We ran DFT (r2SCAN) on rhombohedral KErS2 (R-3m) (remark: 4f levels left out) and found that its computed band gap E_g is 2.74 eV.
When cubic Na3LiDy4Pd24O32 (Im-3) (nonmagnetic calculation) is calculated with DFT (r2SCAN) (remark: 4f levels left out), the computed band gap E_g is 0.00 eV.
When tetragonal BaAg2GeS4 (I-42m) is calculated with r2SCANh, the computed band gap E_g is 1.70 eV. Experiment gives it a band gap of 2.02 eV (tetragonal).
We ran hybrid DFT (HSE06) on SnSe2 (P42/nmc) and found that its computed band gap E_g is 1.14 eV. In the lab, SnSe2 (CdI2 type, P-3m1) shows a band gap of 1.03 eV (single crystal, 77 K, indirect, forbidden transitions, phonon energy ignored, optical absorption edge).
When hexagonal InN (P6_3mc) is calculated with hybrid DFT (HSE06), the computed band gap E_g is 0.53 eV. In the lab, InN (wurtzite, P63mc) shows a band gap of 0.69 eV (0 K).
We ran hybrid DFT (HSE06) on Mg2SnSiN4 (Pc) and found that its computed band gap E_g is 3.66 eV.
We ran GW (G₀W₀@r2SCAN) on triclinic Ca5Zn7Mo6O30 (P-1) (start: r²SCAN) and found that its computed band gap E_g is 5.31 eV.
We ran r2SCAN+rVV10 on AgTaS2 (P63mc) and found that its computed band gap E_g is 0.00 eV.
When BaCu2Se2 (Pnma) is calculated with hybrid DFT (HSE06), the computed band gap E_g is 1.69 eV. In experiments on BaCu2Se2 (Pnma), the band gap is 1.63 eV (diffuse reflectance).
When rhombohedral Ti3C (R-3m) (nonmagnetic calculation) is calculated with DFT (r2SCAN), the computed band gap E_g is 0.00 eV.
When thortveitite-type In2Ge2O7 (C2/m) is calculated with hybrid DFT (HSE06), the computed band gap E_g is 3.87 eV. Measurements on it find a band gap of 4.43 eV.
When rhombohedral Mg2Ge3O8 (R-3m) is calculated with hybrid DFT (HSE06), the computed band gap E_g is 5.32 eV.